Formula	Symmetry	System	Functional	Remark	Result	observed
PbSc2ZrO6	P21/c	-	MACE-MPA-0 (machine-learned potential)	-	V/N 14 Å^3/atom	-
CuAlSe2	R-3m	-	PBE+D3(BJ)	-	theoretical minimum direct energy gap 1.726 eV	CuAlSe2 (chalcopyrite, I-42d): band gap = 2.67 eV
BaCaTiSnO6	I-4	fixed BaSrTiSnO6 cell	GGA-PBEsol	-	theoretical minimum direct energy gap 2.767 eV	-
NaCrO2	C2/m	-	GGA-PBE	doubtful	directionally averaged hole effective mass (harmonic mean) 3.517 m_e	-
Nb4C3Si MAX phase	-	+2.4% shear deformation between [0001] and [1-100]	GGA-PBEsol	-	theoretical E_gap 0.0 eV	-
HfS2	-	two-dimensional crystal, fixed PtS2 cell	r²SCAN	-	ionization potential 6.5 eV	-
GeSiO4	P21	+1% uniaxial strain along [100]	GGA-PBEsol	-	V/N 16 Å^3/atom	-
MnIrAl2	P4/mmm	on the lattice of MnNiAl2	r²SCAN	-	magnetization M 0.4 μB/atom	-
AgFeO2	Cmcm	+3% strain applied along the [100] axis	HSE03	-	largest single-site spin moment (m_max) 4.063 Bohr magnetons	-
2H-WSe2	P6_3/mmc	-	GFN1-xTB (tight binding)	-	V/N 19 Å^3/atom	volume = 20.15 Å³/atom (diffraction)
BiInSb2Te6	R3m	-	LDA	-	heat of formation -0.2 eV atom⁻¹	-
InAg3	Fm-3m	fixed InSn3 cell	LDA	-	average DOS within approximately ±0.2 eV of the Fermi level 0.374 states/eV per atom	-
LaTaO4	P-4m2	-	rSCAN	-	heat of formation -3.2 eV atom⁻¹	-
K2WAgI6	Fm-3m	-	PET-MAD-S 1.6 (machine-learned potential)	-	K_0 24 GPa	-
W2MoO9	Cmmm	-	r²SCAN	-	directionally averaged hole effective mass (harmonic mean) 1.888 m_e	-
CoNiO2	P2/m	-1.2% biaxial strain in the (001) plane	LDA	-	unit cell dimension a 2.964 Å; lattice parameter b 2.732 Å; lattice constant c 4.143 Å; D_calc 7.406 g cm⁻³; average nearest-neighbour interatomic distance 2.015 Å; distance from cobalt to the closest atom in its first coordination shell 2.015 Å	-